First-principles data

Calculations on spinel Cr2CdSe4 with r²SCAN, Reuss's bound at 300 K yield a bulk modulus of 71 GPa. As measured, it has a bulk modulus of 81 GPa (powder, 300 K, synchrotron XRD in helium).
With r²SCAN+D4, we obtain for rocksalt BaSe a bulk modulus of 40 GPa. When it is measured, the bulk modulus is 41.5 GPa.
With RPBE, we obtain for NaAl11O17 [P63/mmc] a bulk modulus of 143 GPa. In the lab, it shows a bulk modulus of 150 GPa (beta alumina, ceramic, nominal composition).
With PET-OMat, Reuss's bound at 300 K, on a structure that the potential relaxed and DFT didn't, we obtain for NaLiHSiB3O8 [P21/c] a bulk modulus of 51 GPa.
With HSE06 hybrid DFT, we obtain for alpha-WB [I4_1/amd] a bulk modulus of 373 GPa. Measurements on it find a bulk modulus of 381 GPa (powder, radial X-ray diffraction in a diamond anvil cell to 36 GPa).
Calculations on NbKO3 [Pm-3m] with HSE06+D3 yield a bulk modulus of 212 GPa. As measured, NbKO3 (Amm2) has a bulk modulus of 142 GPa (high-pressure X-ray diffraction).
With r²SCAN+D3, we obtain for fluorite CdF2 [Fm-3m] a bulk modulus of 116 GPa. When CdF2 (Fm-3m) is measured, the bulk modulus is 105.4 GPa (fluorite, 295 K, adiabatic, ultrasonic pulse).
Calculations on cubic SnMg2 with rVV10 yield a bulk modulus of 39 GPa. In experiments on SnMg2 (Fm-3m), the bulk modulus is 41.3 GPa (single crystal, from measured single-crystal elastic constants).